r2SCAN gives Fe<sub>3</sub>O<sub>2</sub>(SO<sub>4</sub>)<sub>2</sub> in P-1 a calculated energy gap of 0.0 eV. HSEsol predicts that RbCdP in P4/nmm has a ΔE<sub>f</sub> of -0.4 eV/atom. r2SCAN+rVV10 predicts that K2CuAuBr6 in P21 has a ΔE<sub>f</sub> of -1.0 eV/atom. r2SCAN+D4 predicts that (CNCl)(CO2)2 in P3m1 has a magnetic moment of 0.0 Bohr magnetons per atom. r2SCAN+U predicts that CoV<sub>2</sub>O<sub>5</sub>F<sub>2</sub> in C2/c has a theoretical density of 3.62 g cm⁻³ and an E<sub>compound</sub> − E<sub>competing</sub> phases of 65 meV/atom. Experimentally, IrTe (P63/mmc) has a volume of 18.09 Å³/atom (diffraction). r2SCAN predicts that IrTe in P6<sub>3</sub>/mmc has a cell volume per atom of 20 Å^3/atom. r2SCAN predicts that FeB-type YNi has a theoretical density of 6.10 g cm⁻³, an E<sub>compound</sub> − E<sub>competing</sub> phases of -44 meV/atom, a cohesive energy of the solid of 4.76 eV/atom and a DOS at E<sub>F</sub> of 0.70 per eV per atom. r2SCAN gives YHf<sub>4</sub>TaGa<sub>4</sub> in Pm a maximum atomic magnetic moment μ<sub>max</sub> of 0.22 μ_B, a magnetization of 0.08 T, an abs((N_↑ − N_↓)/(N_↑ + N_↓)) at E<sub>F</sub> of 12 % and a lowest energy among non-FM spin configurations, referenced to FM of 5 meV per magnetic atom.